DFT results

Q: What does r²SCAN give for SrHfTaIr2 (I-4m2)?
A: The V/N is 21.9 Å^3/atom.

Task: estimate the r2SCAN+U result for iron(III) tantalate (#30).
Answer: V/N 10.9 Å^3/atom

Q: What does r²SCAN give for Hf2 In3 Mg3 (#47)?
A: The V/N is 21.1 Å^3/atom.

Task: estimate the r2SCAN+rVV10 result for Cs2HfCl5F (I4mm).
Answer: V/N 29.5 Å^3/atom

Task: estimate the r²SCAN result for Cu4 Mg1 Y3 (#166).
Answer: V/N 19.5 Å^3/atom

Task: estimate the r2SCAN+U+rVV10 result for Br1 H1 Mn1 O1 (#186).
Answer: V/N 14.7 Å^3/atom

Task: estimate the r²SCAN result for F6 In1 Ru1 (#148).
Answer: V/N 13.4 Å^3/atom

When Fe7 Se8 (P3121) is measured, the volume is 17.27 Å³/atom (diffraction).
Q: What does r²SCAN give for Fe7 Se8 (#152)?
A: The V/N is 18.4 Å^3/atom.

Task: estimate the r2SCAN+U result for Ce1 Ni1 O8 P2 (#164).
Answer: V/N 12.2 Å^3/atom

Task: estimate the r2SCAN+rVV10 result for Hg1 I2 N2 (#12).
Answer: V/N 31.1 Å^3/atom

Task: estimate the r²SCAN result for Ag1 Ba6 Zn5 (#65).
Answer: V/N 34.0 Å^3/atom

In the lab, F6 Mn1 Sn1 (R-3) shows a volume of 14.93 Å³/atom (diffraction).
Q: What does r2SCAN+U give for F6 Mn1 Sn1 (#148)?
A: The V/N is 14.5 Å^3/atom.

Q: What does r²SCAN give for TaMo3B2C2 (Amm2)?
A: The V/N is 10.5 Å^3/atom.

Q: What does r²SCAN give for Ag1 Ce1 Li1 Se3 (#11)?
A: The V/N is 22.0 Å^3/atom.

Task: estimate the r²SCAN result for Cu4 La3 Si4 (#71).
Answer: V/N 19.1 Å^3/atom

Task: estimate the r²SCAN result for Ba1 Ge1 In1 Rh1 (#129).
Answer: V/N 27.4 Å^3/atom